Formula, Space group, Theory, Remark, Result, measured
NaCeO(AsO₄), "C2/c, monoclinic", HSE, -, theoretical least direct gap 4.05 eV; theoretical band gap with spin-orbit coupling 3.94 eV; theoretical least direct gap with spin-orbit coupling 3.94 eV, -
K2PbP4O12, I-4, HSE, -, theoretical least direct gap 6.82 eV; theoretical band gap with spin-orbit coupling 5.64 eV; theoretical least direct gap with spin-orbit coupling 5.67 eV, -
lithium cerium sulfide (Li₃CeS₃), "R-3, rhombohedral", HSE, -, theoretical least direct gap 3.47 eV, -
CuInUTe3, Cmcm, HSE, -, theoretical least direct gap 1.08 eV, -
C₁₆H₁₂F₃NO₂, "P-1, triclinic", r2SCAN+rVV10, -, theoretical least direct gap 1.67 eV, -
mercury indium protactinium bromide (HgIn₂PaBr₆), "C2, monoclinic", HSE, -, theoretical least direct gap 0.60 eV, -
SrNpO₂(SeO₃)₂, "P-1, triclinic", r²SCAN, -, theoretical least direct gap 1.31 eV; theoretical band gap with spin-orbit coupling 0.98 eV, -
ordered GeBr₁.₅Cl₀.₅, "C2/m, monoclinic", HSE, -, theoretical least direct gap 2.98 eV; theoretical band gap with spin-orbit coupling 2.93 eV, -
CdZn4Se5, P3m1, r²SCAN, -, theoretical least direct gap 1.35 eV, "Cd0.2Zn0.8Se (alloy, zincblende, F-43m): band gap 2.37 eV (film, 300 K, spectroscopic ellipsometry)"
ScVTe₂O₈, "P2₁/c, monoclinic", HSE, -, theoretical least direct gap 3.99 eV; theoretical band gap with spin-orbit coupling 3.99 eV; theoretical least direct gap with spin-orbit coupling 3.99 eV, -
BS₂, "P2₁/c, monoclinic", HSE, -, theoretical least direct gap 3.41 eV; theoretical band gap with spin-orbit coupling 3.26 eV, -
C₃H₉AlO₉, "R-3, rhombohedral", HSE, -, theoretical least direct gap 7.14 eV; theoretical band gap with spin-orbit coupling 7.06 eV, -
Rb₂Rh(NO₃)₅·H₂O, "P-1, triclinic", HSE, -, theoretical least direct gap 4.64 eV; theoretical band gap with spin-orbit coupling 4.63 eV, -
magnesium lead arsenide (MgPb₂As₂), "Cmc2₁, orthorhombic", HSE, -, theoretical least direct gap 0.61 eV; theoretical band gap with spin-orbit coupling 0.00 eV, -
YAgW2O8, P1, HSE, -, theoretical least direct gap 3.64 eV; theoretical band gap with spin-orbit coupling 3.41 eV; theoretical least direct gap with spin-orbit coupling 3.55 eV, -
MgZnSe2, I-42d, HSE, -, theoretical least direct gap 3.06 eV; theoretical band gap with spin-orbit coupling 2.93 eV; theoretical least direct gap with spin-orbit coupling 2.93 eV, -
Ga(PHS₃)(SH), "P1, triclinic", HSE, -, theoretical least direct gap 3.51 eV; theoretical band gap with spin-orbit coupling 3.39 eV, -
Rb2CuZnF6, I4/mmm, HSE, -, theoretical least direct gap 4.66 eV, -
Ac₂ClF₅, "Immm, orthorhombic", r²SCAN, -, theoretical least direct gap 6.64 eV; theoretical band gap with spin-orbit coupling 6.64 eV, -
AcPtBr, P-3m1, HSE, -, theoretical least direct gap 1.37 eV; theoretical band gap with spin-orbit coupling 1.07 eV; theoretical least direct gap with spin-orbit coupling 1.32 eV, -
cesium lutetium zinc sulfide (CsLuZnS₃), "Cmcm, orthorhombic", HSE, -, theoretical least direct gap 3.74 eV; theoretical band gap with spin-orbit coupling 3.65 eV, -
zinc palladium fluoride (ZnPdF₄), "C2/c, monoclinic", HSE, -, theoretical least direct gap 3.87 eV, -
(CS₂)(S₁₂), "R-3m, rhombohedral", HSE, -, theoretical least direct gap 3.50 eV; theoretical band gap with spin-orbit coupling 3.34 eV, -
PbBi2F8, C2/m, HSE, -, theoretical least direct gap 5.80 eV; theoretical band gap with spin-orbit coupling 4.89 eV; theoretical least direct gap with spin-orbit coupling 4.99 eV, -
magnesium zinc telluride (MgZn₂Te₃), "Cc, monoclinic", GW (G0W0@r2SCAN), -, theoretical least direct gap 3.00 eV; quasiparticle weight at valence top 0.78; quasiparticle weight at conduction bottom 0.80; theoretical band gap with spin-orbit coupling 2.74 eV; theoretical least direct gap with spin-orbit coupling 2.74 eV, -
lead molybdenum bromide (PbMoBr₆), "C2/m, monoclinic", r2SCAN+U+rVV10, -, theoretical least direct gap 0.17 eV; theoretical band gap with spin-orbit coupling 0.08 eV, -
strontium tungsten nitride (Sr₅W₂N₇), "P-1, triclinic", r²SCAN, -, theoretical least direct gap 1.63 eV; theoretical band gap with spin-orbit coupling 1.60 eV, -
Tl2NdPmSe4, P2/m, HSE, 4f levels left out, theoretical least direct gap 1.75 eV; theoretical band gap with spin-orbit coupling 1.60 eV; theoretical least direct gap with spin-orbit coupling 1.71 eV, -
(NH4)2HPO4, P21/c, HSE, -, theoretical least direct gap 6.85 eV; theoretical band gap with spin-orbit coupling 6.85 eV, -
rubidium uranium fluoride (Rb₅UF₉), "Cmc2₁, orthorhombic", r2SCAN+U, -, theoretical least direct gap 1.94 eV; theoretical band gap with spin-orbit coupling 1.74 eV, -
Ba4BiTe2Br, I4/mmm, r2SCAN+rVV10, -, theoretical least direct gap 0.73 eV; theoretical band gap with spin-orbit coupling 0.32 eV, -
KBiP₄O₁₂, "P2₁/c, monoclinic", HSE, -, theoretical least direct gap 6.61 eV; theoretical band gap with spin-orbit coupling 5.32 eV; theoretical least direct gap with spin-orbit coupling 5.34 eV, -